Computed values

- iron(III) telluride (Fe2Te3) in C2/m: r2SCAN+rVV10 net spin moment 0.0 μB per atom
- bismuth oxide (Bi2O3) in I213: r2SCANh average volume per atom 24 Å^3/atom [lab value: Bi2O3 (P-421c): volume 16.91 Å³/atom (diffraction)]
- Ru3Rh in P63/mmc: DFT-r2SCAN calculated density 12.41 g/cc, decomposition energy ΔEd (compound minus competing phases) 44 meV/atom, E_coh 6.05 eV atom⁻¹, DOS(EF) 0.84 per eV per atom
- MgTaO in Cm, no spin: DFT-r2SCAN calculated density 9.78 g/cc, E_coh 6.06 eV atom⁻¹, DOS(EF) 0.366 per eV per atom
- Ag4TaSb3O12 in R3m, (20-25) surface: DFT-r2SCAN (remark: may be polar) specific surface energy 1.2 J m⁻²
- In2WO5(O2) in P4/nmm: r2SCAN+rVV10 calculated density 7.87 g/cc, decomposition energy ΔEd (compound minus competing phases) 349 meV/atom, E_coh 4.92 eV atom⁻¹, DOS(EF) 0.12 per eV per atom
- Ge2Sb2Po5 in P-3m1: r2SCAN+D4 calculated density 8.27 g/cc, decomposition energy ΔEd (compound minus competing phases) 54 meV/atom, DOS(EF) 0.00 per eV per atom
- LaYIrO5 in Cm: DFT-r2SCAN (remark: without spin-orbit coupling) calculated energy band gap 0.1 eV
- tetragonal praseodymium orthovanadate in I41/amd: DFT-HSE06 Young's modulus E from the HSE06 hybrid functional 113 GPa, shear modulus (HSE06) 42 GPa, bulk modulus of elasticity 121 GPa
- MgSO4·5H2O in P-1: r2SCAN+rVV10 formation energy -1.4 eV atom⁻¹
- Ni2Cu3Bi3 in P3: r2SCAN+rVV10 formation energy 0.0 eV atom⁻¹
- Y2Zn2Se5 in Cm: r2SCAN+rVV10 formation energy -1.6 eV atom⁻¹
- YSbSe4 in Pnma: HSE06+D3 calculated energy band gap 1.7 eV
- SrZn2AsP in I4mm: DFT-r2SCAN calculated density 5.16 g/cc, decomposition energy ΔEd (compound minus competing phases) 86 meV/atom, E_coh 2.94 eV atom⁻¹
- InW4O4 in R-3m: DFT-r2SCAN calculated energy band gap 0.0 eV
- AlTaWO7 in P21/c: r2SCAN+rVV10 calculated density 7.85 g/cc, decomposition energy ΔEd (compound minus competing phases) 21 meV/atom, E_coh 6.91 eV atom⁻¹
- LaHfNbO5 in Pca21: r2SCAN+rVV10 formation energy -3.5 eV atom⁻¹
- Ba2Sb2Te5 in P21: HSEsol calculated direct band gap 0.80 eV, calculated fundamental gap including spin–orbit effects 0.40 eV, calculated density 5.99 g/cc, decomposition energy ΔEd (compound minus competing phases) 23 meV/atom
- Sc3TiMnP5 in P-3m1: r2SCAN+rVV10 net spin moment 0.0 μB per atom
- Ba5Ti4Ge(BO3)10 in R-3c: r2SCAN+rVV10 calculated density 4.33 g/cc, decomposition energy ΔEd (compound minus competing phases) 15 meV/atom, E_coh 6.67 eV atom⁻¹
- SrNi4BeSi3 in Cmcm: DFT-r2SCAN calculated energy band gap 0.0 eV
- K2NiF4-type dicalcium silicate in I4/mmm: DFT-r2SCAN formation energy -3.2 eV atom⁻¹ [lab value: Ca2SiO4 (β (larnite), P21/c): formation enthalpy -2255 kJ/mol (298.15 K)]
- Ti7Ge in Cm: DFT-r2SCAN formation energy -0.2 eV atom⁻¹
- V3PdSb4 in Cmcm, j: 0.5, double counting: fixed, bands: r2scan, kelvin: 600: r2SCAN+DMFT at 600 K with J = 0.5 eV and a fixed double counting, paramagnetic gap in the paramagnetic DMFT spectral function 0.0 eV, maximum single-axis long-lived local moment of the paramagnetic phase from DMFT 0.94 Bohr magnetons, largest instantaneous local magnetic moment along one axis from DMFT 2.03 Bohr magnetons